Calculated properties

crystal; space group; case; method; result; experiment
ordered Ge0.875Si0.125; R3, rhombohedral; +2.25% [0001]/[1-100] shear strain; PBE; D(E) averaged from about 0.2 eV below to about 0.2 eV above E_F 0.162 states/eV per atom; -
CaAu2Si2; I4/mmm, tetragonal; -; SevenNet-l3i5 (machine-learned potential); atomic volume 19.3 Å³/atom; volume = 18.70 Å³/atom (diffraction)
InAlO3; P6_3/mmc, hexagonal; (0001)-plane biaxial strain: -1.5%; HSE06@PBE; calculated band gap E_g 4.16 eV; -
Ge2SnTiO6; P4/mmm, tetragonal; -; vdW-DF-cx; harmonic mean of the directional hole effective masses 1.387 m0; -